According to DFT (PBE), Ga2NPV4 (No. 164) (1 + 1 superlattice) has a calculated electronic band gap of 0.0 eV.
At the DFT (PBEsol) level, TiZrSi (Cmcm) shows a density of 5.343 g/cm³, an average nearest-neighbor distance ⟨dNN⟩ of 2.624 Å, a lattice parameter a of 3.796 Å, a lattice constant b of 9.860 Å, a lattice constant c of 5.553 Å and an average nearest-neighbor distance around Si (CN = 9) of 2.729 Å.
At the DFT (PBEsol) level, FePdNiPt (P4/mmm) (1 + 1 superlattice) shows a ΔEf of -0.1 eV atom⁻¹.
At the SevenNet-0 (machine-learned potential) level, C2Ru6ScZr (No. 123) (1 + 1 superlattice) shows a ΔEf of -0.3 eV atom⁻¹.
At the PBE+D3 level, ordered Na2Si0.5Ge0.5O3 (No. 8) (2 + 2 superlattice) shows a cell volume per atom of 14 Å³/atom.
At the GW (G₀W₀@PBE) level, ordered In0.5Ga0.5As0.5P0.5 (No. 25) shows a calculated electronic band gap of 0.9 eV.
According to r²SCAN+D3(BJ), SbAsS2I2 (Pmc21) (2 + 2 superlattice) has a calculated electronic band gap of 1.7 eV.
At the HSEsol level, a two-dimensional crystal of MoSSe (two layers, parallel, S over a hollow) (remark: doubtful) shows an electron affinity χ of 3.5 eV.
According to CHGNet 0.3.0 (machine-learned potential), MnFeC2O6 (R-3) (1 + 1 superlattice) (remark: not the ground state) has a GH of 21.98 GPa, a Hill-averaged Young's modulus of 60.27 GPa, an ω_max(Γ) of the simulation cell of 1184 cm^-1, a ν (Hill average) of 0.371, an aggregate compressional wave velocity VP of 5.417 km s⁻¹ and a vt (polycrystal) of 2.453 km s⁻¹.
At the r2SCAN meta-GGA level, SrLaPd4Ge4 (Pmmn) (2 + 2 superlattice) shows a density of 7.948 g/cm³, an average nearest-neighbor distance ⟨dNN⟩ of 2.675 Å, a lattice parameter a of 4.414 Å, a lattice constant b of 10.14 Å, a lattice constant c of 8.805 Å and an average nearest-neighbor distance around La (CN = 16) of 3.361 Å.
At the DFT (PBE) level, Co2Fe2Ni2PdPt (No. 160) (1 + 1 superlattice) shows a cell volume per atom of 13 Å³/atom.
At the SevenNet-l3i5 (machine-learned potential) level, Cl2Pb (No. 225) shows a ΔEf of -1.2 eV atom⁻¹. When Cl2Pb (Pnma) is measured, the formation enthalpy is -359.5 kJ/mol (at 298 K).
At the DFT (PBEsol) level, NbO4V (No. 31) (2 + 2 superlattice) shows a density of 5.311 g/cm³, an average nearest-neighbor distance ⟨dNN⟩ of 1.924 Å, a lattice parameter a of 2.970 Å, a lattice constant b of 9.367 Å, a lattice constant c of 4.672 Å and an average nearest-neighbor distance around V (CN = 6) of 1.974 Å.
According to r2SCAN meta-GGA, S3SnTeZr (No. 1) (3 + 3 superlattice) has a cell volume per atom of 33 Å³/atom.
According to DFT (PBE), ordered Cd0.5Zn0.5Se (No. 186) has a density of 5.231 g/cm³, an average nearest-neighbor distance ⟨dNN⟩ of 2.538 Å, a lattice parameter a of 4.208 Å, a lattice constant c of 13.90 Å and an average nearest-neighbor distance around Cd (CN = 4) of 2.650 Å.
At the optB88-vdW level, Ge2PtTi (No. 31) shows a ΔEf of -0.4 eV atom⁻¹.